Within PBEsol, TaNbO5 [C2/m] (at 6 GPa) is found to have a lattice constant a of 7.605 Å, a lattice constant b of 7.638 Å, a lattice constant c of 6.810 Å, a density of 6.275 g/cm³, a mean distance to the nearest neighbour of 1.903 Å and a shortest distance from O to its first shell of neighbours of 1.873 Å. Within PBEsol, MnB2 [P6/mmm] (at 15 GPa) is found to have a lattice constant a of 2.949 Å, a lattice constant c of 2.803 Å, a density of 6.022 g/cm³, a mean distance to the nearest neighbour of 1.870 Å, a shortest distance from B to its first shell of neighbours of 1.703 Å and a longest distance from B to its first shell of neighbours of 1.703 Å. When MnB2 (C32, P6/mmm) at ambient pressure is measured, a = 3.008 Å. When MnB2 (hexagonal, P6/mmm) at ambient pressure is measured, the density is 5.3 g/cm³ (298 K). Y$_2$Sc$_2$AlN$_5$ [No. 139] was studied in PBE, where its lattice constant a equals 3.322 Å, its lattice constant c equals 22.64 Å, its density equals 4.847 g/cm³ and its mean distance to the nearest neighbour equals 2.149 Å. Sr$_3$TiRuO$_7$ [No. 107] was studied in PBEsol, where its lattice constant a equals 3.869 Å, its lattice constant c equals 20.38 Å, its density equals 5.703 g/cm³, its mean distance to the nearest neighbour equals 2.096 Å, its shortest distance from O to its first shell of neighbours equals 1.934 Å and its longest distance from O to its first shell of neighbours equals 2.031 Å. Within r2SCAN, Ca$_5$Ga$_2$As$_6$ [No. 55] (-1.2% biaxial strain in the (100) plane) is found to have a lattice constant a of 11.45 Å, a lattice constant b of 13.02 Å, a lattice constant c of 4.103 Å, a density of 4.286 g/cm³, a mean distance to the nearest neighbour of 2.675 Å and a shortest distance from Ga to its first shell of neighbours of 2.467 Å. When Ca5Ga2As6 (Pbam) is measured, a = 11.357, b = 13.224, c = 4.138 Å (diffraction, on the paper's own axes). When unstrained Ca5Ga2As6 (orthorhombic, Pbam) is measured, the density is 4.218 g/cm³ (X-ray density). Mg$_2$ZnO$_3$ [No. 71] (+2% biaxial strain in the (010) plane) was studied in PBE, where its lattice constant a equals 3.089 Å, its lattice constant b equals 4.206 Å, its lattice constant c equals 9.254 Å, its density equals 4.474 g/cm³, its mean distance to the nearest neighbour equals 2.103 Å and its shortest distance from O to its first shell of neighbours equals 2.103 Å. Ni8Ge3Si5 [Pm] (-1.5% biaxial strain in the (001) plane) was studied in PBEsol, where its lattice constant a equals 5.144 Å, its lattice constant b equals 3.306 Å, its lattice constant c equals 11.40 Å, its density equals 7.093 g/cm³, its mean distance to the nearest neighbour equals 2.275 Å and its shortest distance from Si to its first shell of neighbours equals 2.251 Å. Nb$_2$VN$_3$ [No. 12] was studied in r2SCAN, where its lattice constant a equals 12.02 Å, its lattice constant b equals 2.918 Å, its lattice constant c equals 7.400 Å, its density equals 7.722 g/cm³, its mean distance to the nearest neighbour equals 2.123 Å and its β of the conventional cell equals 112.5 °. Within PBE+D3(BJ), CuInCl$_4$ [No. 166] is found to have a lattice constant a of 5.344 Å, a lattice constant c of 16.50 Å, a density of 3.909 g/cm³ and a mean distance to the nearest neighbour of 2.247 Å. Within PBEsol, AlGaO$_3$ [No. 161] (-2% biaxial strain in the (11-20) plane) is found to have a lattice constant a of 4.834 Å, a lattice constant c of 12.94 Å, a density of 5.415 g/cm³, a mean distance to the nearest neighbour of 1.865 Å, a shortest distance from Ga to its first shell of neighbours of 1.889 Å and a longest distance from Ga to its first shell of neighbours of 2.107 Å. FePtNi3 [I4mm] was studied in PBE, where its lattice constant a equals 2.619 Å, its lattice constant c equals 17.76 Å, its density equals 11.64 g/cm³, its mean distance to the nearest neighbour equals 2.529 Å, its shortest distance from Fe to its first shell of neighbours equals 2.508 Å and its longest distance from Fe to its first shell of neighbours equals 2.619 Å. Within PBEsol, VPtNi [No. 15] is found to have a lattice constant a of 4.509 Å, a lattice constant b of 7.880 Å, a lattice constant c of 4.556 Å, a density of 13.33 g/cm³, a mean distance to the nearest neighbour of 2.581 Å and a β of the conventional cell of 110.3 °. AlB$_3$N$_4$ [No. 44] (at 4.5 GPa) was studied in r²SCAN+D3(BJ), where its lattice constant a equals 2.616 Å, its lattice constant b equals 12.24 Å, its lattice constant c equals 4.672 Å, its density equals 2.561 g/cm³, its mean distance to the nearest neighbour equals 1.488 Å and its shortest distance from N to its first shell of neighbours equals 1.356 Å. Within PBE+D3(BJ), WPtS$_4$ [No. 187] (+1% biaxial strain in the (0001) plane) is found to have a lattice constant a of 3.278 Å, a lattice constant c of 11.79 Å, a density of 7.675 g/cm³, a mean distance to the nearest neighbour of 2.425 Å, a shortest distance from W to its first shell of neighbours of 2.436 Å and a longest distance from W to its first shell of neighbours of 2.436 Å. HfZrNb2O8 [Pm] (+0.75% uniaxial strain along [001]) was studied in PBEsol, where its lattice constant a equals 5.340 Å, its lattice constant b equals 3.270 Å, its lattice constant c equals 7.867 Å, its density equals 7.378 g/cm³, its mean distance to the nearest neighbour equals 2.067 Å and its shortest distance from Nb to its first shell of neighbours equals 2.040 Å. Within PBEsol, ZrTiO$_4$ [No. 31] (+0.8% biaxial strain in the (010) plane) is found to have a lattice constant a of 3.923 Å, a lattice constant b of 6.178 Å, a lattice constant c of 9.340 Å, a density of 2.980 g/cm³, a mean distance to the nearest neighbour of 1.888 Å and a shortest distance from Ti to its first shell of neighbours of 1.796 Å. Measurements on unstrained ZrTiO4 (orthorhombic, Pbcn) find a density of 5.15 g/cm³ (theoretical density from unit cell). Mn$_4$Fe$_8$Ge$_3$Si [No. 166] was studied in PBE, where its lattice constant a equals 4.005 Å and its lattice constant c equals 39.29 Å. Within PBEsol, Zn2SeTe [R3m] (+2.4% biaxial strain in the (0001) plane) is found to have a lattice constant a of 4.240 Å, a lattice constant c of 79.82 Å, a density of 5.408 g/cm³, a mean distance to the nearest neighbour of 2.518 Å, a shortest distance from Te to its first shell of neighbours of 2.611 Å and a longest distance from Te to its first shell of neighbours of 2.631 Å. Sc5Al2N7 [R-3m] was studied in PBE, where its lattice constant a equals 3.116 Å, its lattice constant c equals 53.09 Å, its density equals 4.205 g/cm³, its mean distance to the nearest neighbour equals 2.185 Å, its shortest distance from Al to its first shell of neighbours equals 2.127 Å and its longest distance from Al to its first shell of neighbours equals 2.127 Å. Within PBE, LaFe2GaSn2 [P21/m] is found to have a lattice constant a of 6.658 Å, a lattice constant b of 5.481 Å, a lattice constant c of 6.687 Å and a β of the conventional cell of 103.3 °. Within PBEsol, Fe3Co7 [Amm2] (-1% biaxial strain in the (001) plane) is found to have a lattice constant a of 4.003 Å, a lattice constant b of 2.426 Å, a lattice constant c of 21.50 Å, a density of 9.227 g/cm³, a mean distance to the nearest neighbour of 2.426 Å and a shortest distance from Fe to its first shell of neighbours of 2.426 Å. Within r²SCAN+D3(BJ), Mo$_4$Se$_5$S$_3$ [No. 8] (-1% uniaxial strain along [010]) is found to have a lattice constant a of 11.29 Å, a lattice constant b of 6.441 Å, a lattice constant c of 7.479 Å, a density of 6.226 g/cm³, a mean distance to the nearest neighbour of 2.448 Å and a shortest distance from Mo to its first shell of neighbours of 2.394 Å. Sr2IrCoO6 [P-1] was studied in PBE+U, where its lattice constant a equals 5.647 Å, its lattice constant b equals 5.675 Å and its lattice constant c equals 7.916 Å. Within r2SCAN, ZrWO5 [Pm] (+2% biaxial strain in the (001) plane) is found to have a lattice constant a of 3.960 Å, a lattice constant b of 3.870 Å, a lattice constant c of 6.524 Å, a density of 5.958 g/cm³, a mean distance to the nearest neighbour of 1.903 Å and a shortest distance from W to its first shell of neighbours of 1.794 Å.